Crystal & Symmetry & System & lab value & Theory & Remark & Result \\
\hline
phenacite-type Ge3N4 & - & - & - & HSE06 & - & calculated energy band gap 3.64 eV \\
NbSiAs & P4/nmm & - & - & PBE & - & DOS within ~0.2 eV of EF 0.193 states/eV per atom \\
CsICl2 & R-3m & (11-20) surface, 12.0 Å film & - & HSE06@PBE & - & calculated Eg^dir 3.452 eV \\
(0001)-oriented D019 Ti3Sn surface & - & 9.5 Å film & - & AM05 & - & E_vac − EF 3.90 eV \\
SnSi5 & P3m1 & P substituting for Si (site 2 of 5), 1 in 20 & - & r²SCAN+rVV10 & - & substitution energy E_sub 0.41 eV \\
NaMgVO4 & Cmcm & neutral vanadium on the Mg site, 28-atom cell & - & LDA+U & - & total magnetic moment per cell 3 Bohr magnetons; largest local magnetic moment (spin contribution) 2.425 Bohr magnetons \\
(11-20)-oriented hexagonal CdTe surface & - & 11.7 Å film & CdTe (F-43m): ionisation energy 5.9 eV (photoemission threshold) & PBE0@PBE & - & IP 6.20 eV \\
(100)-oriented TiNbP2 surface & Imm2 & 6.6 Å film & - & PBE & - & E_surf 2.36 J/m² \\
Sc2Al & P63/mmc & Ga at the Al position (Ga_Al), 1 in 12 & - & MACE-MPA-0 (machine-learned potential) & - & substitution energy E_sub -0.43 eV \\
cubic perovskite KTaO3 & - & - & volume 12.69 Å³/atom (298 K, diffraction) & PBE & - & volume 13.0 Å³/atom \\
Ni12Al2BiSb & Fmm2 & - & - & SCAN & doubtful: it includes the strain energy of another functional's geometry & E_f -0.17 eV/atom \\
In2TeSe & P63mc & freestanding sheet, 2 layers & - & LDA+SOC & doubtful & IP 5.06 eV \\
natroxalate (NaCO2) & - & - & - & HSE06 & - & calculated Eg^dir 5.146 eV \\
PbFCl-type SmOCl & - & - & - & PBEsol & - & largest local magnetic moment (spin contribution) 4.971 Bohr magnetons \\
MgGa2GeN4 & Pmm2 & In at the Ge position (In_Ge), under +2% of biaxial strain in the (001) plane (on the ordered crystal's own axes), 1 in 4 & - & PBE & doubtful: it includes the strain energy of another functional's geometry & substitution energy E_sub 1.77 eV \\
alpha-Ga2O3 & R-3c & (0001) surface, 9.0 Å film & Ga2O3 (β): electron affinity 4 eV (bulk) & PBE+D3(BJ) & - & electron affinity χ 4.10 eV \\
SnC2Si9 & P3 & - & - & LDA & - & orientationally averaged effective hole mass (harmonic average) 0.329 m₀ \\
GaAlB4N6 & P3m1 & Ge at the Al position (Ge_Al), 1 in 4 & - & PBE & - & total magnetic moment per cell 1 Bohr magnetons; largest local magnetic moment (spin contribution) 0.289 Bohr magnetons \\
HfZrNi2Sn2 & R3m & - & - & PET-OMat-S (machine-learned potential) & - & E_f -0.66 eV/atom \\
Mo3Te5Se & - & freestanding sheet & - & SCAN & doubtful & IP 5.16 eV \\
(111)-oriented cubic Ag2O surface & Pn-3m & 10.9 Å film & - & r2SCAN & - & electron affinity χ 4.43 eV \\
(110)-oriented TaNbC2 surface & P4/mmm & 8.9 Å film & - & LDA & - & E_vac − EF 3.68 eV \\
(010)-oriented AlAsN2O surface & Cc & 8.7 Å film & - & HSE06@PBE & - & calculated Eg^dir 3.575 eV \\
AgAuIn2N2I2 & C2 & - & - & PBE & - & mean bond length at the Au site for 2-fold coordination 2.091 Å \\
(100)-oriented GaAl4P5 surface & Imm2 & 7.7 Å film & - & revPBE+D3(BJ) & - & electron affinity χ 4.21 eV \\
fluorite SrF2 & Fm-3m & neutral missing Sr atom (V_Sr), 24-atom cell & - & RPBE & - & calculated largest Eg near the Fermi energy 7.739 eV; calculated gap between the highest occupied and lowest unoccupied levels 0.000 eV \\
(110)-oriented SiO2 surface & I-4 & 12.5 Å film & SiO2 (phase not stated): electron affinity 0.9 eV & PBEsol & - & electron affinity χ 4.47 eV \\
(100)-oriented orthorhombic ZnGeN2 surface & Pna21 & 5.5 Å film & - & PBE & - & mean distance to the closest neighbouring atom 1.818 Å; slab thickness d between the centres of the outermost atoms 3.915 Å; minimum distance between any two atoms 1.777 Å \\
GeSi5 & Imm2 & - & - & PBE & - & volume 20.9 Å³/atom \\
(010)-oriented ZrTiNbN3 surface & Imm2 & 8.8 Å film & - & PBEsol & - & DOS within ~0.2 eV of EF 0.385 states/eV per atom \\
defect chalcopyrite HgIn2Te4 & I-4 & neutral Ne interstitial, 35-atom cell, from the pure elements & - & PET-OMat-S+D3(BJ) (machine-learned potential) & - & E_f 1.00 eV \\
(110)-oriented CoCu2Ti surface & P4mm & 4.3 Å film & - & r2SCAN & - & DOS within ~0.2 eV of EF 0.600 states/eV per atom \\